Compound; Symmetry; Case; lab value; Method; Remark; Result
B1 sodium hydride; -; -; volume 14.53 Å³/atom (diffraction); PBE; -; mean atomic volume 14 Å³/atom
TiZr₂Ba₃O₉; No. 123; +1% uniaxial strain along [110]; -; MACE-MPA-0 (machine-learned potential); -; "strain energy 1.014 meV per atom; uniaxial stress (+ tensile, − compressive) 2.209 GPa"
Zn₄Ni; No. 139; -; -; PBEsol; doubtful: the cell is unstable against strain in DFT; "elastic constant C11 54.92 GPa; elastic constant C12 87.12 GPa; elastic constant C13 74.12 GPa; elastic constant C33 133.9 GPa; elastic constant C44 -37.16 GPa"
TiSiC₂; No. 186; -; -; PBEsol; doubtful: it includes the strain energy of another functional's geometry; ΔE_f -0.1 eV per atom
ZrTi3O8; P-4m2; -1.2% biaxial strain in the (001) plane; -; PET-MAD-S 1.6+D3(BJ) (machine-learned potential); -; "strain energy 3.025 meV per atom; average in-plane stress (tensile positive) -3.360 GPa"
PdPtGeSi; No. 6; -2% uniaxial strain along [100]; -; PBEsol; -; "maximum distance from Si to its first-shell neighbors 2.883 Å; ⟨ε_⊥⟩ 0.719 %"
D022 tantalum trialuminide; -; -; -; PET-MAD-S 1.6 (machine-learned potential); -; "polycrystalline shear modulus in the Voigt-Reuss-Hill approximation 103.5 GPa; Hill Young's modulus E_H 245.9 GPa; elastic constant C11 247.5 GPa; elastic constant C12 94.81 GPa; elastic constant C13 57.43 GPa; elastic constant C33 266.0 GPa"
WSeTe; -; ultrathin sheet; -; r2SCAN; doubtful; electron affinity χ 4.1 eV